Calculated properties

Crystal, Space group, System, Method, Remark, Result, experiment
YInO3, Pnma, "(001) surface, 5.5 Å film", HISS, -, calculated band gap Eg 4.09 eV, "bulk YInO3 (P63cm): band gap 3.8 eV (powder, diffuse reflectance edge)"
MoRu6Al5, Immm, "(001) surface, 19.0 Å film", HISS, -, electronic DOS in a window of about ±0.2 eV centered on the Fermi energy 0.294 states/eV per atom, -
ZnAuLaCa, F-43m, "point defect Ni_{Au}, 1 of 8 replaced", PBEsol, -, electronic DOS in a window of about ±0.4 eV centered on the Fermi energy 0.682 states/eV per atom, -
Al8NbHf3, R3m, "neutral point defect Va_{Hf} (next to 12 Al and 4 Hf), supercell of 48 atoms", HSE06, -, electronic DOS in a window of about ±0.4 eV centered on the Fermi energy 0.340 states/eV per atom, -
Ag5Al, Cmmm, "(010) surface, 12.1 Å film", SOGGA, -, WF 4.25 eV, -
ThLi2Cs2Se4, C2/m, "neutral point defect Va_{Se} (4-fold site), 27-atom supercell, referenced to the pure elements", PET-OMat-S (machine-learned potential), -, ΔEf 4.42 eV, -
ordered PbSe0.75Te0.25(100) slab, P21/m, 10.1 Å thin film, HSE06, "doubtful: the cells may differ in a second way, such as a distortion that only some of them made, so their differences needn't come from the stated change", electron affinity χ 3.31 eV, -
GaCuLaCa, F-43m, -, HSE06, -, calculated band gap Eg 0.00 eV, -
RhSc6As2(10-10) slab, P-62m, 6.3 Å thin film, r²SCAN, -, WF 3.11 eV, -
chalcopyrite ZnSnAs2, I-42d, "Rh substituting for Zn, 1 in 8", optB88-vdW, doubtful: it includes the strain energy of another functional's geometry, substitution energy 0.82 eV, -
PtYCa2Sr, P4/mmm, "neutral point defect Va_{Ca} (site 2 of 2), supercell of 30 atoms", PBEsol, doubtful: it relaxed to a cell whose proportions differ from the given one's by over 8%, electronic DOS in a window of about ±0.4 eV centered on the Fermi energy 0.869 states/eV per atom, -
FeSrB(100) slab, P4/nmm, 3.7 Å thin film, PBEsol, doubtful, net magnetic moment μ 0.07 μ_B/atom, -